DFT results

formula & space group & system & functional & remark & result & lab value \\
\hline
monoclinic GdZnIn$_2$ & C2/m, #12 & - & DFT (r2SCAN) & the magnetic order is undecided & largest atomic moment 7.22 μB; magnetisation 0.00 T; size of the spin polarisation at Fermi level 0.00 %; lead of parallel spins over the best other order -1 meV per magnetic atom & - \\
triclinic Al$_2$Sn$_4$O$_{11}$ & P-1, #2 & - & r2SCAN+rVV10, at 300 K with vibrations & - & volume at 300 K with vibrations by r2SCAN 12.46 Å³ per atom & - \\
InGaAsP & R3m & (01-18) surface & DFT (r2SCAN) & - & surface energy 0.6 J/m² & - \\
tetragonal SrMn$_2$P$_2$ & I4/mmm, #139 & - & DFT (r2SCAN) & - & bulk modulus 56 GPa & - \\
Na3MoN3 & Cc & (010) surface & DFT (r2SCAN) & - & ionization potential 2.3 eV & - \\
orthorhombic RbAu$_2$AsS$_4$ & I222, #23 & - & r2SCAN+rVV10 & - & density 5.41 g/cm³; energy above competing phases 40 meV/atom; cohesive energy 3.38 eV/atom & - \\
wolframite-type ScTaO4 & P2/c & - & Boltzmann equation in r2SCAN & - & share of the lattice thermal conductivity that is tunnelling between modes at 300 K by the Boltzmann equation in r2SCAN 4.09 %; ratio of the best direction's lattice thermal conductivity to the worst's at 300 K by the Boltzmann equation in r2SCAN 1.76; lattice thermal conductivity in its worst direction at 300 K by the Boltzmann equation in r2SCAN 6.74 W/(m K); mean width of the phonons, as a share of their frequency, at 300 K by the Boltzmann equation in r2SCAN 1.58 %; mean lattice thermal conductivity at 300 K by the Boltzmann equation in r2SCAN 9.45 W/(m K) & - \\
monoclinic Sc$_3$GeS$_2$ & C2/m, #12 & spin-orbit: if heavy & DFT (r2SCAN) & - & logarithmic mean energy of the phonons that couple in r2SCAN, with any correction for spin-orbit coupling 25.1 meV; product of λ and the phonons' mean square energy in r2SCAN, with any correction for spin-orbit coupling 184 meV²; thermodynamic critical field at 0 K 0 mT & - \\
monoclinic RbAgCl$_4$ & C2/c, #15 & - & r2SCAN+rVV10 & - & net magnetic moment 0.0 μB per atom & - \\
rhombohedral InGeSe & R-3m, #166 & - & vdW-DF3-opt2 & - & formation energy -0.3 eV per atom & - \\
orthorhombic Y$_2$Pd$_2$Al & Immm, #71 & - & DFT (r2SCAN) & - & shear modulus 33 GPa; Young's modulus 89 GPa & - \\
As2TeS2 & C2/m & - & hybrid DFT (HSE06) & - & calculated least direct gap 1.55 eV & - \\
(001)-oriented monoclinic Y$_5$Te$_8$ surface & C2/m, #12 & - & r2SCAN+rVV10 & - & surface energy 0.5 J/m² & - \\
EuMoO4 & I41/a & - & r2SCAN+U+rVV10 & - & density 6.42 g/cm³; energy above competing phases -52 meV/atom; states at Fermi level 0.58 per eV per atom & - \\
rhombohedral In$_3$VO$_6$ & R-3, #148 & start: r²SCAN+U & spin-polarised G0W0@r2SCAN+U (with r2SCAN+U's spin-orbit coupling added) & - & margin from the conduction edge up to the lowest empty d level by G0W0 from r2SCAN+U with spin-orbit coupling 1.34 eV & - \\
cubic Ti$_2$VPd & Fm-3m, #225 & - & DFT (r2SCAN) & - & root-mean-square Fermi velocity 2.66 10⁵ m/s; plasma frequency along a 3.32 eV; plasma frequency along b 3.32 eV; plasma frequency along c 3.32 eV & - \\
chalcopyrite CuAlTe$_2$ & - & - & hybrid DFT (HSE06) & - & lattice thermal conductivity along a at 300 K by the Boltzmann equation in HSE06 8.34 W/(m K); lattice thermal conductivity along b at 300 K by the Boltzmann equation in HSE06 8.34 W/(m K); lattice thermal conductivity along c at 300 K by the Boltzmann equation in HSE06 8.49 W/(m K); free path beyond which half of the heat is carried at 300 K by the Boltzmann equation in HSE06 137.9 nm; mean lattice thermal conductivity with one isotope of each element at 300 K by the Boltzmann equation in HSE06 8.54 W/(m K); share of the heat-carrying phonons' scattering that is by four-phonon collisions at 300 K by the Boltzmann equation in HSE06 16.0 % & thermal conductivity 5.6 W/(m K) (300 K, less the electrons' part), thermal conductivity 0.032 W/(cm K) (chalcopyrite) \\
orthorhombic Cs$_2$LiNbS$_4$ & Fddd, #70 & - & an independent-particle absorption spectrum (r2SCAN+rVV10, shifted to HSE06's gap) & - & calculated height of the onset of absorption above the band gap 0.29 eV; birefringence at 589 nm 0.078; refractive index at 589 nm 2.14 & - \\
orthorhombic WRh & Pmma, #51 & - & G0W0@r2SCAN & - & lifetime of electrons at 2 eV by G0W0 9.7 fs; inelastic mean free path of electrons at 2 eV by G0W0 4.0 nm; inelastic mean free path of electrons at 5 eV by G0W0 1.6 nm; lifetime of holes at 2 eV by G0W0 7.0 fs; inelastic mean free path of holes at 2 eV by G0W0 2.2 nm & - \\
cubic ordered Mg$_{0.75}$Zn$_{0.25}$Te & P-43m, #215 & - & Boltzmann equation in r2SCAN+rVV10 & - & share of the lattice thermal conductivity that is tunnelling between modes at 300 K by the Boltzmann equation in r2SCAN 1.00 %; ratio of the best direction's lattice thermal conductivity to the worst's at 300 K by the Boltzmann equation in r2SCAN 1.00; lattice thermal conductivity in its worst direction at 300 K by the Boltzmann equation in r2SCAN 11.02 W/(m K); mean width of the phonons, as a share of their frequency, at 300 K by the Boltzmann equation in r2SCAN 1.00 %; mean lattice thermal conductivity in r2SCAN with dispersion forces at 300 K 11.02 W/(m K) & - \\
cubic Ba$_2$InSbO$_6$ & Fm-3m, #225 & - & DFT (r2SCAN) & - & formation energy -2.4 eV per atom & - \\
monoclinic Na$_2$Pd$_2$Sb & C2/c, #15 & - & DFT (r2SCAN) & - & density 5.73 g/cm³; energy above competing phases 88 meV/atom; cohesive energy 2.99 eV/atom; states at Fermi level 0.19 per eV per atom & - \\
(10-14)-oriented rhombohedral YIn(BO$_3$)$_2$ surface & R-3, #148 & - & DFT (r2SCAN) & - & ionization potential 6.7 eV & - \\
(2-1-16)-oriented rhombohedral Bi$_6$O$_8$S surface & R-3, #148 & - & DFT (r2SCAN) & perhaps lowered by a distortion & surface energy 0.3 J/m² & - \\
orthorhombic BaSr$_2$O$_3$ & Immm, #71 & - & DFT (r2SCAN) & - & calculated band gap 2.9 eV & - \\
trirutile Ta$_2$VO$_6$ & - & gap: own, wavelength: 248, period: 100, width: 30, height: 150 & Meep, on r2SCAN & - & wire grid's extinction ratio at 248 nm 21.2 dB; wire grid's transmittance at 248 nm 48 % & - \\
tetragonal AgCu$_2$SbTe$_4$ & I-4, #82 & - & HSEsol & - & volume 29 Å³ per atom & - \\
orthorhombic BaCu & Cmcm, #63 & - & r2SCAN+rVV10 & - & volume 32 Å³ per atom & - \\
tetragonal ZrTe$_4$ & P4/mcc, #124 & - & Boltzmann equation in r2SCAN & without scattering by electrons; metallic, and in good metals electrons carry most of the heat; the lattice part leaves out scattering by electrons, so may be too high & electronic thermal conductivity by Wiedemann Franz at 300 K (r2SCAN) 8.10 W/(m K); ratio of the lattice thermal conductivity in r2SCAN at 300 K in the best direction to that in the worst 1.62; lattice thermal conductivity in r2SCAN at 300 K in the worst direction 3.28 W/(m K); mean lattice thermal conductivity at 300 K by the Boltzmann equation in r2SCAN 3.96 W/(m K) & - \\
monoclinic Hf$_2$Zr$_2$C$_3$ & C2/c, #15 & - & DFT (r2SCAN) & - & net magnetic moment 0.0 μB per atom & - \\
K4ZnBi2 & C2221 & - & r2SCAN+rVV10 & - & formation energy -0.5 eV per atom & - \\
monoclinic Li$_4$NiSi$_2$O$_7$ & Cc, #9 & - & r2SCAN+U & - & strongest infrared line 819 cm⁻¹; strength of the strongest infrared line 979 km/mol per formula unit; strength per volume of all the infrared lines 57.65 km/mol per Å³; share of the strongest infrared line in the strength of all 12 %; highest vibration at Γ, without the longitudinal shift 1016 cm⁻¹ & - \\